With DFT-PBEsol, we obtain for As<sub>2</sub>Ga<sub>3</sub>In<sub>3</sub>P<sub>2</sub>Sb<sub>2</sub> (Pmn2<sub>1</sub>, #31) (2 + 2 superlattice) an average volume per atom of 26 Å^3/atom.

With DFT-PBE, we obtain for a two-dimensional (2D) nanosheet of tantalum diselenide (two layers, turned 180°, Se over Ta) a calculated band-gap energy of 0.0 eV.

Calculations on PbSSeSn (R3m, #160) with DFT (r2SCAN) yield a formation energy per atom of -0.5 eV/atom.

With PET-MAD-S 1.6 (machine-learned potential), we obtain for TaWGeSi3 (Cm) a G<sub>VRH</sub> of 142.3 GPa, an E<sub>Hill</sub> of 333.2 GPa, a highest Γ-point phonon frequency of the simulation cell of 366.5 cm^-1, a Poisson's ratio (Hill) of 0.171, a polycrystalline longitudinal elastic wave velocity v<sub>l</sub> of 5.950 km s⁻¹ and a shear sound speed (polycrystalline) of 3.748 km s⁻¹.

With DFT-PBEsol, we obtain for GeO<sub>4</sub>Sn (Cmmm, #65) (1 + 1 superlattice) a mean Ge–neighbor distance (6 nearest neighbors) of 1.927 Å.

With DFT-PBEsol, we obtain for CdCuInMn (P4mm, #99) a formation energy per atom of 0.2 eV/atom.

With DFT (LDA), we obtain for a two-dimensional (2D) nanosheet of zirconium disulfide an electron affinity (EA) of 5.6 eV.

Calculations on 3R-WS2 (R3m) with PBE+D3(BJ) yield a cell parameter a of 3.157 Å, a lattice parameter c of 18.11 Å, a density of 7.904 g/cm³, a mean distance to the closest neighbouring atom of 2.407 Å and a mean S–neighbor distance (3 nearest neighbors) of 2.407 Å. In experiments on it, a = 3.162, c = 18.35 Å (3R) and the density is 7.73 g/cm³ (3R).

Calculations on a sheet of HgGeSe2 (two layers, turned 180°, Se over a hollow) with DFT (LDA) yield a DOS within ~0.2 eV of E<sub>F</sub> of 0.193 states/eV per atom.

With rVV10, we obtain for a two-dimensional (2D) nanosheet of Sb<sub>2</sub>SnTe<sub>4</sub> a formation energy per atom of -0.1 eV/atom.

With DFT (LDA), we obtain for a two-dimensional (2D) nanosheet of GaInSe<sub>2</sub> (two layers, turned 180°, Se over Se) (remark: doubtful) a VBM depth below vacuum of 6.1 eV.

Calculations on zinc-blende gallium phosphide (F-43m, #216) with LAK yield a bulk modulus K of 80 GPa. In the lab, GaP (F-43m) shows a bulk modulus of 88.7 GPa (zincblende).

With DFT (r2SCAN), we obtain for Cu<sub>3</sub>SeTe (Pmm2, #25) (3 + 3 superlattice) (remark: doubtful: it includes the strain energy of another functional's geometry) a formation energy per atom of -0.1 eV/atom.

With GW (G0W0@PBE), we obtain for SSe<sub>2</sub>Sn<sub>4</sub>Te (Pm, #6) a calculated band-gap energy of 0.7 eV.

With PET-OMat-S (machine-learned potential), we obtain for rock-salt zirconium nitride a formation energy per atom of -1.8 eV/atom. In experiments on it, the formation enthalpy is -365.3 kJ/mol (fcc metal lattice, 298 K).

With DFT-PBE, we obtain for Ge<sub>4</sub>NbSi<sub>4</sub>VW<sub>2</sub> (Pmma, #51) (2 + 2 superlattice) a density of 8.644 g/cm³, a mean distance to the closest neighbouring atom of 2.635 Å, a cell parameter a of 8.138 Å, a cell length b of 4.653 Å, a lattice parameter c of 9.278 Å and a mean V–neighbor distance (10 nearest neighbors) of 2.666 Å.

With PBE+D3(BJ), we obtain for a two-dimensional (2D) nanosheet of HfSeTe (two layers, parallel, Te over Hf) (remark: doubtful) a vacuum work function of 4.8 eV.

With DFT-PBE, we obtain for MoNbSSe<sub>3</sub> (Pmm2, #25) a DOS within ~0.4 eV of E<sub>F</sub> of 0.456 states/eV per atom.

Calculations on BrCdHO (P6<sub>3</sub>mc, #186) with HSE06@PBE yield a calculated band-gap energy of 2.8 eV.

Calculations on a two-dimensional (2D) nanosheet of titanium disulfide (two layers, parallel, S over Ti) with LDA (VWN) (remark: doubtful) yield a DOS within ~0.2 eV of E<sub>F</sub> of 0.167 states/eV per atom.

With DFT (LDA), we obtain for a two-dimensional (2D) nanosheet of lead selenide (two layers, parallel, Pb over Se) (remark: doubtful) a VBM depth below vacuum of 6.4 eV.

With DFT-PBEsol, we obtain for AlGaPAs (Pmm2) (3 + 3 superlattice) an electron effective mass m* of 0.30 mₑ.

With DFT-PBE, we obtain for CrNbP<sub>4</sub>Ta<sub>2</sub> (Pmn2<sub>1</sub>, #31) (2 + 2 superlattice) an average volume per atom of 15 Å^3/atom.

With MACE-MPA-0 (machine-learned potential), we obtain for NbZrTa$_{2}$Si$_{3}$Ge (Pm) (1 + 1 superlattice) a θ<sub>D</sub> from the mean sound velocity of 355.4 K.

With DFT (LDA), we obtain for B<sub>4</sub>CoFePd<sub>2</sub> (Pm, #6) a DOS within ~0.4 eV of E<sub>F</sub> of 0.327 states/eV per atom.

With DFT-PBE, we obtain for Ag<sub>2</sub>InTe<sub>4</sub>Y (P222<sub>1</sub>, #17) (2 + 2 superlattice) an electron effective mass m* of 0.17 mₑ.

Calculations on a two-dimensional (2D) nanosheet of CdSc<sub>2</sub>Se<sub>4</sub> with HSE03 yield a calculated E<sub>g</sub>^dir of 1.999 eV.

With DFT-PBE, we obtain for InN<sub>2</sub>Sc (P3m1, #156) (3 + 3 superlattice) (remark: doubtful: it includes the strain energy of another functional's geometry) a formation energy per atom of -0.8 eV/atom.

With PET-OMAD-S (machine-learned potential), we obtain for AgBaBi (P6<sub>3</sub>/mmc, #194) an average volume per atom of 32 Å^3/atom. In experiments on AgBaBi (P63/mmc), the volume is 32.17 Å³/atom (293 K, diffraction).

Calculations on AlGaNP (Pm, #6) (1 + 1 superlattice) with DFT-PBE yield a formation energy per atom of -0.4 eV/atom.

Calculations on BiSbSe3 (Cc) with DFT-PBEsol (remark: doubtful: it includes the strain energy of another functional's geometry) yield a formation energy per atom of -0.2 eV/atom.

With DFT-PBE, we obtain for TaWZr (Imma, #74) a DOS within ~0.4 eV of E<sub>F</sub> of 0.723 states/eV per atom.